| Compound | Space group | System | Functional | Remark | net magnetization [μB per atom] | experiment |
|---|---|---|---|---|---|---|
| MnFePtCo | P4mm | (110) surface, 6.1 Å film | r2SCAN | - | 2.33 | - |
| (1 0 0) RuCePO surface | P4/nmm, No. 129 | 4.0-Å-thick slab | PBEsol | - | 0.10 | - |
| gold | - | (111) film, ~12 Å thick, outermost Au replaced by Ni | BLYP | - | 0.20 | - |
| Mn2CoNi | P4/mmm | (110) surface, 8.1 Å film | PBEsol | - | 2.04 | - |
| (11-20) copper chromium disulfide surface | R3m, No. 160 | 3.5-Å-thick slab | HSE06 | - | 0.75 | - |
| AlFeCo2 | P4/mmm, No. 123 | - | PBE | - | 1.27 | AlFeCo2 (Fm-3m): saturation moment per atom = 1.38 μB |
| RuCoSi2 | P21 | (001) surface, 13.7 Å film | PBE | - | 0.07 | - |
| Fe2PCl | P4mm, No. 99 | sheet, 2 monolayers | rev-vdW-DF2 | - | 1.07 | - |
| Ti2VTaO8 | Immm, No. 71 | - | PBE | - | 0.17 | - |
| Fe4Ni | C2/m | - | PBEsol | - | 2.06 | Fe0.8Ni0.2 (alloy): saturation moment per atom = 2.22 μB |
| VPBr | P3m1, No. 156 | sheet, 3 monolayers | PBE+D3(BJ) | - | 0.33 | - |
| HfMo2TiO8 | Pmmm | - | AM05+U | - | 0.33 | - |
| TiO2 | - | (001) film, about 9 Å thick, with Se for the outermost O | PBE | - | 0.09 | - |
| MnFeCo | I4mm | (100) surface, 7.0 Å film | r2SCAN | - | 2.69 | - |
| (1 1 0) Heusler SnMnNi2 surface | Fm-3m, No. 225 | 4.2-Å-thick slab | r2SCAN | - | 1.30 | - |
| CrI2Cl | - | sheet | WC | - | 0.75 | - |
| Fe6ZrGe6 | P6/mmm, No. 191 | - | LDA | - | 0.54 | - |
| VNbO4 | F222, No. 22 | - | LDA | - | 0.29 | - |
| TiHfZrNbO8 | Pmmm | - | revPBE | - | 0.05 | - |
| FeGeNi4O8 | F-43m, No. 216 | - | PBEsol | not the ground state | 0.86 | - |
| potassium hexafluororhodate(IV) | - | (10-10) film, thickness t ≈ 10 Å | PBEsol | - | 0.11 | - |
| (1 1 0) FeRuV2 surface | P4/mmm, No. 123 | 6.2-Å-thick slab | PBE | doubtful | 0.02 | - |
| NiPdCo | - | (11-20) film, ~8 Å thick, outermost Pd replaced by Pt | LDA | - | 0.95 | - |
| GeCrTe3 | R-3, No. 148 | - | LDA | - | 0.60 | saturation moment per atom = 0.6 μB (layered van der Waals honeycomb, single crystal, 2 K, isothermal magnetization) |